Computed values

vdW-DF3-opt1 run on Na2Zn2PAs (P-6m2) finished: volume = 20.4 Å³/atom
MACE-MPA-0 (machine-learned potential) run on intermetallic PtAu2Cu9 (P-3m1) finished: bulk modulus = 143 GPa
DFT (PBEsol) run on lead tin magnesium selenide (Pb2SnMgSe4) (Pm) finished: formation energy = -0.54 eV/atom
DFT (PBEsol) run on cadmium lead selenide (CdPb3Se4) (Pm-3m) finished: formation energy = -0.49 eV/atom
r2SCAN meta-GGA run on tantalum oxide (Ta2O5) (C2/m), external pressure of 12 GPa finished: volume = 12.7 Å³/atom [observed: Ta2O5 (Pmmm) at ambient pressure: volume 12.73 Å³/atom (diffraction)]
DFT-LDA run on Al2PtPd (P4/mmm) finished: volume = 13.9 Å³/atom
AM05 run on cesium lithium scandium chloride (Cs2LiScCl6) (Fm-3m), external pressure of 1 GPa finished: mean electronic relative permittivity = 3.220, long-wavelength refractive index (mean over directions) = 1.794, birefringence (extraordinary less ordinary index) = 0.000
DFT (PBEsol) run on CsRbSrTe2O8 (R3m) (remark: doubtful) finished: hole mass (harmonic mean over directions) = 6.828 m_e